Calculated properties

formula  symmetry  case  experiment  theory  remark  result
gallium aluminum antimonide (Ga$_2$AlSb$_3$)  #8  -  -  PBE  -  crystallographic density D$_x$ 4.913 g/cm³; average nearest-neighbor distance ⟨d$_{NN}$⟩ 2.688 Å; a 7.607 Å; length of lattice vector b 13.18 Å; c lattice constant 7.607 Å; conventional-cell β 109.4 deg
β-Si$_3$N$_4$  #176  -  volume 10.39 Å³/atom (200 K, diffraction)  r2SCAN  -  atomic volume 10.4 Å3/atom
WTaS$_3$Se  #6  -  -  LDA  -  DOS within ~0.4 eV of E$_F$ 0.426 states/eV per atom
ε-Cu$_3$Sn  #59  biaxial ε$_∥$ = +2.4%, (001) plane  Cu3Sn (Pmmn): a = 4.32, b = 5.49, c = 4.74 Å (diffraction, on the paper's own axes); unstrained Cu3Sn (orthorhombic Cu3Ti type, Pmmn): density 8.9 g/cm³  PBEsol  -  a 4.366 Å; length of lattice vector b 5.575 Å; c lattice constant 4.624 Å; crystallographic density D$_x$ 9.130 g/cm³; average nearest-neighbor distance ⟨d$_{NN}$⟩ 2.596 Å; smallest first-neighbour distance of tin 2.683 Å
Al$_2$NP  #160  biaxial ε$_∥$ = -0.75%, (0001) plane  -  PBE  without LO-TO splitting  top zone-centre optical mode 628 cm^-1
molybdenum palladium germanide (MoPdGe)  #129  -  -  PET-MAD-S 1.6 (machine-learned potential)  -  atomic volume 15.7 Å3/atom
Si2CN4  Aea2  +1.2% biaxial strain in the (001) plane  -  PET-MAD-S 1.6 (machine-learned potential)  -  atomic volume 13.4 Å3/atom
SbO$_2$  #141  -  SbO2 (Pna21): volume 12.83 Å³/atom (diffraction)  r2SCAN  -  atomic volume 15.3 Å3/atom
VMoZn6  P4/mmm  +1.6% biaxial strain in the (100) plane  -  vdW-DF  -  calculated electronic band gap 0.00 eV
KTaO3  Pm-3m  -1% biaxial strain in the (001) plane  -  PBEsol  doubtful  lowest Γ-point phonon frequency excluding acoustic modes (imaginary reported as negative) -91.09 cm^-1
nickel tungsten oxide (NiWO$_4$)  #65  moments aligned ferromagnetically  NiWO4 (P2/c): formation enthalpy -1128.4 kJ/mol (298 K)  LDA  doubtful: it includes the strain energy of another functional's geometry  formation energy -1.86 eV per atom
ordered Hf$_{0.5}$Ti$_{0.5}$Se$_2$  -  ultrathin sheet  -  r2SCAN  -  valence band maximum below the vacuum level 5.38 eV
TaNbP2  P-6m2  +2.25% biaxial strain in the (0001) plane  -  PBEsol  -  strain perpendicular to the (0001) plane -1.618 %
barium cadmium tin oxide (Ba$_3$CdSn$_4$O$_{12}$)  #25  -  -  HSE06@PBE  -  calculated electronic band gap 2.51 eV
yttrium aluminum nitride (Y$_2$AlN$_3$)  #71  -  -  LDA  -  atomic volume 12.2 Å3/atom
Sn$_2$NbSe$_3$Te$_3$  #156  -  -  PBE+D3(BJ)  -  atomic volume 25.9 Å3/atom
Pt4AgCuIn2  P4/mmm  -4.5% uniaxial strain along [110]  -  MACE-MPA-0 (machine-learned potential)  -  E(ε) − E(0) 20.96 meV/atom; σ (uniaxial, tension positive) -9.886 GPa
ordered W$_{0.5}$Mo$_{0.5}$  #65  -  -  PBEsol  -  crystallographic density D$_x$ 14.98 g/cm³; average nearest-neighbor distance ⟨d$_{NN}$⟩ 2.719 Å; a 3.139 Å; length of lattice vector b 4.440 Å; c lattice constant 4.450 Å; shortest distance between tungsten and a neighbouring atom 2.719 Å
ordered InP$_{0.75}$As$_{0.25}$  #25  -  -  GW (G0W0@PBE)  -  calculated electronic band gap 1.00 eV
tantalum arsenide (TaAs)  #109  -  -  PET-OMAD-S (machine-learned potential)  -  G$_{Hill}$ 91.54 GPa; Hill-averaged Young's modulus 234.6 GPa; stiffness matrix element C11 288.5 GPa; stiffness matrix element C12 156.4 GPa; stiffness matrix element C13 126.9 GPa; stiffness matrix element C33 231.9 GPa
molybdenum niobium nitride (MoNbN$_2$)  #141  -  -  PBEsol  -  crystallographic density D$_x$ 8.834 g/cm³; average nearest-neighbor distance ⟨d$_{NN}$⟩ 2.154 Å; a 4.341 Å; c lattice constant 8.651 Å; average of the 6 shortest interatomic distances from the Mo site 2.163 Å
wurtzite AlN  #186  [0001] axis strained uniaxially by -0.8%  -  revPBE  -  CBM effective mass 0.29 m_0
hafnium tin selenide (HfSnSe$_4$)  -  ultrathin sheet  -  PBEsol  -  average nearest-neighbor distance ⟨d$_{NN}$⟩ 2.671 Å; vertical height h between the lowest and highest atoms 3.177 Å; a 3.691 Å; length of lattice vector b 6.668 Å; average of the 6 shortest interatomic distances from the Hf site 2.664 Å
FeCoNi$_2$ intermetallic  #12  -  -  MEAM (force field)  -  bulk modulus K 209 GPa